| crystal | symmetry | case | method | remark | result | experiment |
|---|---|---|---|---|---|---|
| Au2CuIn intermetallic | P3m1, No. 156 | - | r2SCAN | doubtful: it includes the strain energy of another functional's geometry | E_f 0.07 eV per atom | - |
| zirconium tungsten germanide (ZrWGe2) | Immm, No. 71 | - | PBEsol | doubtful: it includes the strain energy of another functional's geometry | E_f -0.13 eV per atom | - |
| strontium palladium germanide (SrPd2Ge2) | I4/mmm, No. 139 | at p = 8 GPa | PBEsol | - | volume 18.2 Å^3/atom | - |
| wurtzite MgTe | P6_3mc, No. 186 | ε_biax = +2.4% in the (11-20) plane, all other strains zero | GW (G₀W₀@PBE) | - | calculated electronic band gap 3.25 eV | unstrained MgTe (β, wurtzite, P63mc): band gap = 3.49 eV (direct) |
| PtSe2 | - | sheet | PBEsol | - | calculated electronic band gap 1.38 eV | - |
| V3Pb4O13Se | R3m | - | PBE+U | - | a 7.262 angstrom; unit cell dimension c 17.87 angstrom | - |
| Ge5Si3 | P3m1 | -1% uniaxial strain along [11-20] | HSE06 | doubtful: the step to a band edge, which was taken from another method's bands, may not hold here | calculated electronic band gap 0.78 eV | - |
| gallium vanadium telluride (GaVTe4) | P2/m, No. 10 | under uniaxial strain of -1% in the [001] direction | PW91 | - | mean density of states in a window of roughly ±0.4 eV centred on EF 0.573 states/eV per atom; largest local magnetic moment (spin contribution) 1.591 μB | - |
| FeC2N2S2 | C2/m | - | PBEsol | - | magnetic moment per atom 0.57 Bohr magnetons per atom | - |
| Re3Al intermetallic | Cmcm, No. 63 | - | PBEsol | - | mean density of states in a window of roughly ±0.2 eV centred on EF 0.684 states/eV per atom | - |
| indium gallium aluminum nitride (InGa2Al3N6) | P3m1, No. 156 | - | PBEsol | - | volume 11.6 Å^3/atom | - |
| ordered W0.5Mo0.5S2 | P-6m2, No. 187 | - | PBE0@PBE | - | calculated min. direct gap 2.894 eV | W0.5Mo0.5S2 (alloy, 2H, P63/mmc): smallest direct gap = 1.94 eV (80 K, reflectance spectroscopy) |
| InSi2VO8 | I-4m2, No. 119 | - | RPBE | - | volume 10.7 Å^3/atom | - |
| GeS | Fm-3m, No. 225 | - | LDA | - | volume 18.5 Å^3/atom | GeS (Pnma): volume = 20.48 Å³/atom (diffraction) |
| β-Ge3N4 | - | - | r2SCAN | - | calculated min. direct gap 2.666 eV | - |
| SrAl4 intermetallic | I4/mmm, No. 139 | ε_biax = -0.8% in the (100) plane | r2SCAN | - | volume 22.0 Å^3/atom | - |
| yttrium bismuth phosphide (Y2BiP3) | P-6m2, No. 187 | at the lattice parameters of Y2TlP3 | RPBE | doubtful | mean density of states in a window of roughly ±0.2 eV centred on EF 0.092 states/eV per atom | - |
| ordered ZnS0.5Se0.5 | P-4m2, No. 115 | under uniaxial strain of +1.2% in the [001] direction | PBE0@PBE | - | calculated electronic band gap 3.22 eV | - |
| OsCaO2S | P4/mmm, No. 123 | - | MACE-MPA-0 (machine-learned potential) | doubtful: it relaxed to a cell whose proportions differ from the given one's by over 8%; without LO-TO splitting | highest phonon wavenumber at q = 0 (without LO–TO splitting) 669 cm-1 | - |
| hafnium manganese lead silicide (HfMnPb2Si2) | C2/m, No. 12 | - | PBEsol | - | theoretical density 9.732 g/cm³; average nearest-neighbour interatomic distance 2.702 angstrom; a 9.232 angstrom; cell parameter along the b axis 3.643 angstrom; unit cell dimension c 7.457 angstrom; conventional unit cell angle β 106.7 ° | - |
| Fe2PtNi intermetallic | Cmmm, No. 65 | - | MACE-MPA-0 (machine-learned potential) | - | volume 12.9 Å^3/atom | - |
| bismuth iodide (BiI) | F-43m, No. 216 | - | PW91 | doubtful: it includes the strain energy of another functional's geometry | energy per atom referenced to form 1 in space group C2/m 825.4 meV per atom | - |
| matlockite-type SrFCl | P4/nmm | - | GW (G₀W₀@LDA) | - | calculated min. direct gap 8.939 eV | - |
| GaAl5Sb3As3 | Pm | +1.5% uniaxial strain along [001] | PBEsol | - | maximum distance from Ga to its first-shell neighbors 2.634 angstrom; average strain perpendicular to the loading direction -0.316 % | - |
| VW | Cmmm | - | PBE | - | a 3.100 angstrom; cell parameter along the b axis 4.447 angstrom; unit cell dimension c 4.307 angstrom; theoretical density 13.13 g/cm³; average nearest-neighbour interatomic distance 2.653 angstrom | - |
| ordered InSb0.75As0.25 | P-43m, No. 215 | at the lattice parameters of Ga4Sb3As | PBEsol | - | average nearest-neighbour interatomic distance 2.551 angstrom; average distance from the In site to its 4 nearest neighbors 2.601 angstrom | - |
| Mn3Cu3ZnAl5 intermetallic | P4mm, No. 99 | - | PBEsol | - | volume 12.7 Å^3/atom | - |
| WCrGa8 intermetallic | C2/m, No. 12 | - | PET-OMat-S (machine-learned potential) | - | volume 15.5 Å^3/atom | - |
| barium palladium oxide (Ba2PdO3) | Immm, No. 71 | - | PBEsol | - | volume 17.2 Å^3/atom | volume = 17.39 Å³/atom (diffraction) |
| AlNbO2Se2 | Cmmm | - | SCAN | - | mean density of states in a window of roughly ±0.2 eV centred on EF 0.339 states/eV per atom | - |
| ordered Hf0.4Zr0.6C | R-3m, No. 166 | - | MACE-MPA-0 (machine-learned potential) | - | bulk modulus B0 277 GPa | - |
| Al2PAs | P-4m2 | - | PBEsol+D3(BJ)+SOC | - | calculated min. direct gap 1.234 eV | - |